DFT results

compound & symmetry & case & observed & method & result \\
\hline
YF$_3$ & #225 & - & YF3 (Pnma): volume = 11.95 Å³/atom (diffraction) & DFT-PBEsol & volume per atom 10.4 Å³/atom \\
WMo5C6 & Amm2 & - & - & MACE-MPA-0 (machine-learned potential) & incompressibility 385 GPa \\
Ag$_2$ZnSiSe$_4$ & #164 & - & - & DFT (LDA) & calculated E$_g$ 0.00 eV \\
hexagonal BaVSe$_3$ & #194 & (0001)-plane biaxial strain: +2% & - & PET-OMat-S (machine-learned potential) & energy difference ΔE with respect to the unstrained lattice 5.014 meV per atom; direction-averaged in-plane stress σ$_{ip}$ (positive for tension) 1.506 GPa \\
Mo3InTe3 & P63/m & -1.5% biaxial strain in the (0001) plane & - & DFT (LDA) & energy difference ΔE with respect to the unstrained lattice 2.280 meV per atom; direction-averaged in-plane stress σ$_{ip}$ (positive for tension) -1.042 GPa \\
Mg$_3$Zn$_5$O$_8$ & #6 & -1% strain applied along the [001] axis & - & DFT (r2SCAN) & volume per atom 11.8 Å³/atom \\
PdPtNi$_2$ & #99 & keeping the CoPtNi$_2$ lattice & - & WC & DOS within ~0.2 eV of E$_F$ 1.373 states/eV per atom; mean Fermi velocity ⟨v$_F$⟩ 2.791 10⁵ m/s; electron spin polarization in an energy window around E$_F$ -53.39 %; maximum local spin moment 0.789 μ_B \\
Zn$_2$GeHfO$_6$ & #146 & - & - & PET-OMat-S+D3(BJ) (machine-learned potential) & volume per atom 10.8 Å³/atom \\